DFT results

1. Sn2Fe3Mn3 (P-6m2, hexagonal): MACE-MPA-0 (machine-learned potential) (remark: without LO-TO splitting) highest phonon wavenumber at q = 0 (without LO–TO splitting) 209 1/cm
2. AlCrTiC (P-3m1, trigonal): PET-MAD-S 1.6 (machine-learned potential) atomic volume 12.4 Å^3/atom
3. Zr3HfS2Se6 (Pm, monoclinic), -3% uniaxial strain along [010]: GFN1-xTB (tight binding) (remark: doubtful: it relaxed to a cell whose proportions differ from the given one's by over 8%) strain energy per atom 4.974 meV per atom, uniaxial normal stress (compression negative) -2.246 GPa
4. RbKMnF4 (I4mm): PBEsol+U largest on-site spin moment 4.683 μ_B
5. elpasolite BiNaCs2F6 (Fm-3m, cubic): HSE06@PBE calculated smallest direct gap 6.591 eV
6. CoAl (P213), +1.2% biaxial strain in the (111) plane: PBEsol atomic volume 11.9 Å^3/atom
7. AlB2N3 (P-3m1, trigonal): PBE+D3(BJ) atomic volume 10.8 Å^3/atom
8. titanium orthosilicate (Pmc2_1, orthorhombic): MACE-MPA-0 (machine-learned potential) formation energy -3.05 eV per atom
9. Bi2Te2Se, freestanding sheet: LDA EA 4.75 eV
10. monoclinic zirconium dioxide, -2% biaxial strain in the (001) plane: PBE (remark: doubtful) harmonic average of the effective mass of holes over crystal directions 3.073 m_e
11. alpha-aluminium fluoride, +1.5% shear strain between [1-100] and [11-20]: PBEsol static k value 4.8; vs experiment: unstrained AlF3 (R-3c): static permittivity 6
12. NbMnP (Pnma), -3% uniaxial strain along [010], other dimensions held: PBE (remark: doubtful) strain energy per atom 11.87 meV per atom
13. lead(II) chloride (Fm-3m, cubic), -1.5% uniaxial strain along [110]: PBEsol ρ 5.580 g/cm^3, mean nearest-neighbor separation 2.982 Å, shortest Pb nearest-neighbour distance 2.982 Å, distance from Pb to its farthest first-shell neighbor 3.010 Å, mean transverse strain ε_trans 0.602 %; vs experiment: unstrained PbCl2 (cotunnite, Pnma): density 5.8 g/cm³ (298 K)
14. CoNiF4 (Cmmm), +3.6% biaxial strain in the (001) plane: MACE-MPA-0 (machine-learned potential) atomic volume 12.4 Å^3/atom
15. sederholmite (nickel(II) selenide), -1% biaxial strain in the (11-20) plane: LDA atomic volume 14.2 Å^3/atom; vs experiment: unstrained NiSe (P63/mmc): volume 15.55 Å³/atom (diffraction)
16. Zn4RbAs3 (P4/mmm, tetragonal): PBEsol atomic volume 21.8 Å^3/atom; vs experiment: volume 22.52 Å³/atom (200 K, diffraction)
17. Sn6AgNiAu4 (P3m1, trigonal): PBEsol formation energy -0.19 eV per atom
18. Mo2NbTi (Imm2, orthorhombic), +1.6% uniaxial strain along [100]: PBEsol average DOS within approximately ±0.2 eV of the Fermi level 0.855 states/eV per atom, avg. Fermi velocity v_F 4.266 10⁵ m/s, strain energy per atom 2.681 meV per atom, uniaxial normal stress (compression negative) 3.614 GPa
19. Hf3O8 (Cmmm, orthorhombic): PBE (remark: doubtful) unit-cell edge length b 11.20 Å
20. LiNbO3-type magnesium metatitanate (R3c, rhombohedral): LDA (remark: doubtful: it includes the strain energy of another functional's geometry) formation energy -3.27 eV per atom; vs experiment: MgTiO3 (geikielite, rhombohedral, R-3): formation enthalpy -1573 kJ/mol (298 K)
21. titanium diselenide, freestanding sheet, +1% biaxial strain in its plane: LDA (VWN)+SOC average DOS within approximately ±0.2 eV of the Fermi level 0.268 states/eV per atom
22. rutile ruthenium(IV) oxide, at 9 GPa: PBEsol average DOS within approximately ±0.2 eV of the Fermi level 0.535 states/eV per atom
23. WTiO5 (Pmn2_1, orthorhombic), +0.75% shear strain between [010] and [100]: r²SCAN calculated smallest direct gap 1.835 eV
24. LaYSi2O7 (C2, monoclinic), on the lattice of YLuSi2O7: PBEsol calculated smallest direct gap 5.116 eV